DFT results

crystal; symmetry; system; method; remark; result; experimental value
Ga2Se2S; P1; -; PBE; -; "computed widest gap near the Fermi level 1.101 eV; computed gap between filled and empty levels 1.101 eV"; -
β-disodium disulfide; -; -; PBE; -; "computed widest gap near the Fermi level 1.311 eV; computed gap between filled and empty levels 1.311 eV"; -
rhombohedral tetraaluminium tricarbide; -; Mg_Al (site 2 of 2), 1 in every 16 substituted; PBEsol; -; "computed widest gap near the Fermi level 1.583 eV; computed gap between filled and empty levels 0.000 eV"; undoped Al4C3 (R-3m): band gap 3.0 eV (approximate value)
ordered Si0.5Ge0.25Sn0.25; P-4m2; Sn_Si⁰, biaxially strained by +2.4% in the (001) plane, cell of 32 atoms; PBEsol0; -; "computed widest gap near the Fermi level 1.075 eV; computed gap between filled and empty levels 1.075 eV"; -
iridium sesquiselenide (Ir2Se3); Pbcn; -; HSEsol; -; "computed widest gap near the Fermi level 0.914 eV; computed gap between filled and empty levels 0.914 eV"; -
ordered Cd0.25Zn0.75S0.875Se0.125; P3m1; V_Cd⁰ (next to 3 S and 1 Se), simulation box of 48 atoms; PW91; doubtful: the moment doesn't fit the electron count, so bands are partly filled on this k-mesh; "computed widest gap near the Fermi level 1.376 eV; computed gap between filled and empty levels 0.000 eV"; -
ordered Hf0.25Ti0.75O2; Pm; V_O⁰ (site 8 of 8), simulation box of 24 atoms; LDA; -; "computed widest gap near the Fermi level 2.328 eV; computed gap between filled and empty levels 0.521 eV"; -
laurionite (HPbOCl); -; -; HSE06@PBE; -; "computed widest gap near the Fermi level 4.332 eV; computed gap between filled and empty levels 4.332 eV"; -
sodium hexafluorophosphate (NaPF6); R-3; -; rVV10; -; "computed widest gap near the Fermi level 7.009 eV; computed gap between filled and empty levels 7.009 eV"; -
LaIn2N3; P-3m1; V_La⁰, simulation box of 24 atoms; HSEsol; -; "computed widest gap near the Fermi level 0.414 eV; computed gap between filled and empty levels 0.000 eV; largest spin moment on one atom 0.395 μB"; -
AlBN2; -; Si_B in a sheet, 1 in every 8 substituted; HSE06; -; "computed widest gap near the Fermi level 2.547 eV; computed gap between filled and empty levels 1.655 eV; net spin moment of the cell 1 μB; largest spin moment on one atom 0.101 μB"; -
wurtzite AlN; P63mc; Ge substituting for Al, under -1.5% of biaxial strain in the (0001) plane, 1 in 18; PBEsol+D3(BJ); -; "computed widest gap near the Fermi level 3.163 eV; computed gap between filled and empty levels 0.000 eV"; undoped AlN (wurtzite, P63mc): band gap 6.2 eV (298 K)
HfSiO4; Cmmm; -; PBE0@PBE; -; "computed widest gap near the Fermi level 4.500 eV; computed gap between filled and empty levels 4.500 eV"; HfSiO4 (amorphous): band gap 6.0 eV
ordered Hf0.75Zr0.25O2; I-42m; Zr_Hf⁰ (site 1 of 2), simulation box of 24 atoms; HSE06@PBE; -; "computed widest gap near the Fermi level 6.326 eV; computed gap between filled and empty levels 6.326 eV"; -
MgZnSi2N4; Pc; neutral Zn-on-Mg antisite, 32-atom cell; PBEsol; -; "computed widest gap near the Fermi level 3.413 eV; computed gap between filled and empty levels 3.413 eV"; -
alpha-cristobalite silicon(IV) oxide; P41212; V_Si⁰, simulation box of 24 atoms; HSE06@PBE; -; "computed widest gap near the Fermi level 3.748 eV; computed gap between filled and empty levels 2.123 eV; net spin moment of the cell 4 μB; largest spin moment on one atom 0.566 μB"; undoped SiO2 (amorphous, fused silica): band gap 8.9 eV
tin(IV) oxide (SnO2); I4/m; -; r²SCAN+D3(BJ); -; "computed widest gap near the Fermi level 2.480 eV; computed gap between filled and empty levels 2.480 eV"; SnO2 (phase not stated): band gap 3.6 eV (bulk, approximate)
NiSb2O4; P42/mbc; -; PBEsol0; not the ground state; "computed widest gap near the Fermi level 3.100 eV; computed gap between filled and empty levels 3.100 eV; largest spin moment on one atom 1.699 μB"; -
Al4Se3S; P3m1; -; HSE06; -; "computed widest gap near the Fermi level 1.940 eV; computed gap between filled and empty levels 1.940 eV"; -
cubic diamond (carbon); -; Si_C, 1 in every 54 substituted; PBEsol; -; "computed widest gap near the Fermi level 3.692 eV; computed gap between filled and empty levels 3.692 eV"; undoped C (diamond, Fd-3m): band gap 5.5 eV (bulk)
NaH2As3O9; P-1; -; HSE06@PBE; -; "computed widest gap near the Fermi level 4.700 eV; computed gap between filled and empty levels 4.700 eV"; -
SnSi2C3; I-4m2; -; r²SCAN; -; "computed widest gap near the Fermi level 1.453 eV; computed gap between filled and empty levels 1.453 eV"; -
Ge5SiN8; I-4; neutral N vacancy (next to 3 Ge), 28-atom cell; PBE; -; "computed widest gap near the Fermi level 0.591 eV; computed gap between filled and empty levels 0.000 eV"; -
lead(II) metasilicate (PbSiO3); Pm-3m; -; r²SCAN; -; "computed widest gap near the Fermi level 1.934 eV; computed gap between filled and empty levels 1.934 eV"; -
Mg2ZnO3; P-3m1; N_O (next to 3 Mg and 3 Zn), 1 in every 12 substituted; r²SCAN; -; "computed widest gap near the Fermi level 2.972 eV; computed gap between filled and empty levels 0.000 eV"; -
copper tungsten sulfide (Cu2WS4); -; As_S in a sheet, 12.5% As-doped; HSE03; -; "computed widest gap near the Fermi level 1.101 eV; computed gap between filled and empty levels 0.605 eV; net spin moment of the cell 1 μB; largest spin moment on one atom 0.257 μB"; -
ordered Mg0.5Zn0.5O; R-3m; V_O⁰, simulation box of 28 atoms; B3LYP; -; "computed widest gap near the Fermi level 4.094 eV; computed gap between filled and empty levels 4.094 eV"; Mg0.5Zn0.5O (alloy, P63mc): band gap 4.5 eV (film)
ordered In0.25Ga0.75Se; -; nanosheet; PBE; -; "computed widest gap near the Fermi level 1.591 eV; computed gap between filled and empty levels 1.591 eV"; -
hafnium(IV) selenide (HfSe2); -; Ti_Hf in a sheet, 1 in every 12 substituted; PBEsol; -; "computed widest gap near the Fermi level 0.256 eV; computed gap between filled and empty levels 0.256 eV"; -
SiSe2; Ibam; neutral Se interstitial, 48-atom cell; HSE06@PBE; -; "computed widest gap near the Fermi level 2.334 eV; computed gap between filled and empty levels 2.334 eV"; undoped SiSe2 (phase not stated): band gap 2.4 eV
Ga4Se3S; -; sheet; HSE06@PBE; -; "computed widest gap near the Fermi level 2.900 eV; computed gap between filled and empty levels 2.900 eV"; -
hexagonal lanthanum sesquioxide; P-3m1; -; HSE06@PBE; -; "computed widest gap near the Fermi level 5.623 eV; computed gap between filled and empty levels 5.623 eV"; band gap 6.0 eV